{"compound": "ordered K1.5Na0.5AuBi", "space_group": "Pm", "system": "Ag(Au) defect, with 12.5% silver", "method": "optB88-vdW", "calculated largest gap near E_F [eV]": 0.663, "calculated ε(lowest unoccupied) − ε(highest occupied) [eV]": 0.663}
{"compound": "ordered Sn0.4Ge0.6S0.4Se0.6", "space_group": "Cm", "system": "V(Sn)^0 defect (next to 2 S and 4 Se), calculated in a cell of 50 atoms", "method": "DFT-HSE06", "calculated largest gap near E_F [eV]": 0.329, "calculated ε(lowest unoccupied) − ε(highest occupied) [eV]": 0.000}
{"compound": "Cu2ZnSnSe4", "space_group": "I-42m", "system": "Ru substituting for Cu, 1 in 8", "method": "HISS", "calculated largest gap near E_F [eV]": 0.567, "calculated ε(lowest unoccupied) − ε(highest occupied) [eV]": 0.567, "total spin magnetic moment of the cell [μ_B]": 3, "largest on-site spin moment [μ_B]": 2.145, "lab value": "undoped Cu2ZnSnSe4 (I-4): band gap = 1.0 eV"}
{"compound": "MgGeN2", "space_group": "I-42d", "system": "S(N) defect, substitution level 1/20", "method": "DFT-HSE06", "calculated largest gap near E_F [eV]": 3.569, "calculated ε(lowest unoccupied) − ε(highest occupied) [eV]": 0.000, "lab value": "MgGeN2 (Pna21): band gap = 4.28 eV (film, optical transmittance)"}
{"compound": "In5AlP6", "space_group": "Pmm2", "system": "Mg substituting for In (site 2 of 3), 1 in 10", "method": "SCAN+rVV10", "calculated largest gap near E_F [eV]": 1.308, "calculated ε(lowest unoccupied) − ε(highest occupied) [eV]": 0.000}
{"compound": "K2Ag2TiS4 (potassium silver titanium sulfide)", "space_group": "C222", "method": "optB88-vdW", "calculated largest gap near E_F [eV]": 1.626, "calculated ε(lowest unoccupied) − ε(highest occupied) [eV]": 1.626}
{"compound": "Rb2CaCl2I2", "space_group": "I4/mmm", "system": "Rb(i)^0 defect, calculated in a cell of 35 atoms", "method": "DFT-HSE06", "calculated largest gap near E_F [eV]": 4.975, "calculated ε(lowest unoccupied) − ε(highest occupied) [eV]": 0.000}
{"compound": "V2CrGaO6", "space_group": "R3", "method": "BLYP", "calculated largest gap near E_F [eV]": 0.606, "calculated ε(lowest unoccupied) − ε(highest occupied) [eV]": 0.000}
{"compound": "ZnIn2Se4 (zinc indium selenide)", "space_group": "P-42m", "system": "Zn(In)^0 defect, calculated in a cell of 28 atoms", "method": "DFT (LDA)", "calculated largest gap near E_F [eV]": 0.701, "calculated ε(lowest unoccupied) − ε(highest occupied) [eV]": 0.000, "lab value": "undoped ZnIn2Se4 (defect chalcopyrite, I-4): band gap = 1.82 eV (photoelectric)"}
{"compound": "NaBiHf2O6 (sodium bismuth hafnium oxide)", "space_group": "R3", "method": "DFT-PBEsol", "calculated largest gap near E_F [eV]": 3.186, "calculated ε(lowest unoccupied) − ε(highest occupied) [eV]": 3.186}
{"compound": "BaZrO3 (barium zirconium oxide)", "space_group": "I4/mcm", "system": "Ca(Zr) defect, with 12.5% calcium", "method": "DFT-HSE06", "calculated largest gap near E_F [eV]": 4.307, "calculated ε(lowest unoccupied) − ε(highest occupied) [eV]": 0.000, "total spin magnetic moment of the cell [μ_B]": 2, "largest on-site spin moment [μ_B]": 0.246, "lab value": "undoped BaZrO3 (cubic perovskite, Pm-3m): band gap = 4.74 eV (UV-visible transmittance)"}
{"compound": "Zr2TiGeO8", "space_group": "C222", "system": "Hf substituting for Ti, 1 in 4", "method": "DFT-HSE06", "calculated largest gap near E_F [eV]": 4.558, "calculated ε(lowest unoccupied) − ε(highest occupied) [eV]": 4.558}
{"compound": "RbHg2F5 (rubidium mercury fluoride)", "space_group": "Immm", "system": "Cu(Hg) defect, substitution level 1/10", "method": "revM11", "calculated largest gap near E_F [eV]": 8.848, "calculated ε(lowest unoccupied) − ε(highest occupied) [eV]": 8.848, "total spin magnetic moment of the cell [μ_B]": 1, "largest on-site spin moment [μ_B]": 0.829}
{"compound": "Ba3P2O8", "space_group": "R-3m", "system": "As(P) defect, substitution level 1/8", "method": "DD-r²SCANH", "calculated largest gap near E_F [eV]": 8.879, "calculated ε(lowest unoccupied) − ε(highest occupied) [eV]": 8.879}
{"compound": "Ca2PtO4 (calcium platinum oxide)", "space_group": "Pbam", "system": "F(O) defect (next to 2 Pt), substitution level 1/16", "method": "DFT-PBEsol", "remark": "doubtful", "calculated largest gap near E_F [eV]": 0.466}
{"compound": "fluorite CaF2", "system": "Nb(Ca) defect, with 5% niobium", "method": "DFT-HSE06", "remark": "doubtful: the cells may differ in a second way, such as a distortion that only some of them made, so their differences needn't come from the stated change", "calculated largest gap near E_F [eV]": 6.106, "calculated ε(lowest unoccupied) − ε(highest occupied) [eV]": 1.715, "lab value": "undoped CaF2 (Fm-3m): band gap = 12.5 eV"}
{"compound": "α-P3N5", "space_group": "C2/c", "system": "Se substituting for N (site 2 of 3), 1 in 20", "method": "DFT-HSE06", "calculated largest gap near E_F [eV]": 1.895, "calculated ε(lowest unoccupied) − ε(highest occupied) [eV]": 1.008, "total spin magnetic moment of the cell [μ_B]": 1, "largest on-site spin moment [μ_B]": 0.101, "lab value": "P3N5 (amorphous): optical gap = 5.1 eV (film, approximate value)"}
{"compound": "Hg2ZnSeTe2", "space_group": "P3m1", "system": "V(Se)^0 defect, calculated in a cell of 24 atoms", "method": "DFT-HSE06", "calculated largest gap near E_F [eV]": 0.720, "calculated ε(lowest unoccupied) − ε(highest occupied) [eV]": 0.720}
{"compound": "BaP2O4H4", "space_group": "Ccce", "method": "DD-RSH-CAM", "calculated largest gap near E_F [eV]": 8.909, "calculated ε(lowest unoccupied) − ε(highest occupied) [eV]": 8.909}
{"compound": "Pb3SeTe2", "space_group": "P-1", "system": "Te(i)^0 defect, calculated in a cell of 24 atoms", "method": "DD-r²SCANH", "calculated largest gap near E_F [eV]": 0.606, "calculated ε(lowest unoccupied) − ε(highest occupied) [eV]": 0.606}
{"compound": "fergusonite LaNbO4", "system": "substitutional vanadium on the Nb site, substitution level 1/4", "method": "mTASK", "calculated largest gap near E_F [eV]": 4.252, "calculated ε(lowest unoccupied) − ε(highest occupied) [eV]": 4.252, "lab value": "undoped LaNbO4 (monoclinic fergusonite, C2/c): band gap = 4.35 eV (powder, UV-vis diffuse reflectance)"}
{"compound": "La3CdAlS7", "space_group": "P63", "system": "neutral S vacancy (site 2 of 3), 24-atom cell", "method": "DFT-HSE06", "calculated largest gap near E_F [eV]": 2.148, "calculated ε(lowest unoccupied) − ε(highest occupied) [eV]": 2.148}
{"compound": "K2B2Se7", "space_group": "P-1", "system": "Se(i)^0 defect, calculated in a cell of 44 atoms", "method": "ωB97X", "calculated largest gap near E_F [eV]": 7.007, "calculated ε(lowest unoccupied) − ε(highest occupied) [eV]": 7.007}
{"compound": "Ga2Ge2O7", "space_group": "C2/m", "method": "DFT-HSE06", "calculated largest gap near E_F [eV]": 4.499, "calculated ε(lowest unoccupied) − ε(highest occupied) [eV]": 4.499}
{"compound": "ordered In0.75Ga0.25Se0.5S0.5", "space_group": "Cm", "system": "V(In)^0 defect (next to 1 In, 2 S and 1 Se), calculated in a cell of 24 atoms", "method": "r²SCAN+D3(BJ)", "calculated largest gap near E_F [eV]": 0.782, "calculated ε(lowest unoccupied) − ε(highest occupied) [eV]": 0.000}
{"compound": "Ca2AlBiO6 (calcium aluminum bismuth oxide)", "space_group": "P2_1/c", "system": "Mo(Bi) defect, substitution level 1/4", "method": "r²SCAN0", "calculated largest gap near E_F [eV]": 2.126, "calculated ε(lowest unoccupied) − ε(highest occupied) [eV]": 1.936, "total spin magnetic moment of the cell [μ_B]": 1, "largest on-site spin moment [μ_B]": 0.185}
{"compound": "CsGeO6I", "space_group": "P312", "method": "DFT-HSE06", "calculated largest gap near E_F [eV]": 4.676, "calculated ε(lowest unoccupied) − ε(highest occupied) [eV]": 4.676}
{"compound": "wurtzite MgSe", "space_group": "P63mc", "system": "Sb substituting for Se, 1 in 24", "method": "DSH", "remark": "doubtful", "calculated largest gap near E_F [eV]": 1.992, "lab value": "undoped MgSe (zinc blende, F-43m): band gap = 4.05 eV (300 K)"}
{"compound": "Ca6ZrSe8 (calcium zirconium selenide)", "space_group": "I4/mmm", "system": "Br(Se) defect (6-fold site), substitution level 1/16", "method": "MGGAC", "calculated largest gap near E_F [eV]": 2.526, "calculated ε(lowest unoccupied) − ε(highest occupied) [eV]": 0.000}
{"compound": "HfZr2SnSe8 (hafnium zirconium tin selenide)", "space_group": "P-3m1", "method": "HSE06+D3(BJ)", "calculated largest gap near E_F [eV]": 1.012, "calculated ε(lowest unoccupied) − ε(highest occupied) [eV]": 1.012}
{"compound": "Cs3MnH5", "space_group": "I4/mcm", "system": "neutral Li interstitial, 36-atom cell", "method": "DFT-HSE06", "calculated largest gap near E_F [eV]": 2.554, "calculated ε(lowest unoccupied) − ε(highest occupied) [eV]": 0.414, "total spin magnetic moment of the cell [μ_B]": 19, "largest on-site spin moment [μ_B]": 3.767}
{"compound": "Cs4HClBr2", "space_group": "P2/m", "system": "V(Br)^0 defect (site 2 of 2), calculated in a cell of 32 atoms", "method": "RS-DDH", "calculated largest gap near E_F [eV]": 3.129, "calculated ε(lowest unoccupied) − ε(highest occupied) [eV]": 2.042, "total spin magnetic moment of the cell [μ_B]": 1, "largest on-site spin moment [μ_B]": 0.017}